1. La$_{3}$Co$_{2}$Sn$_{7}$ [#65]: PBEsol K$_{0}$ 82 GPa
2. zircon-type ScVO4 [I41/amd]: G0W0@r2SCAN calculated E$_{g}$^QP (G₀W₀) 4.69 eV; vs lab value: optical gap = 3.49 eV (77 K, lowest band of the luminescence excitation spectrum)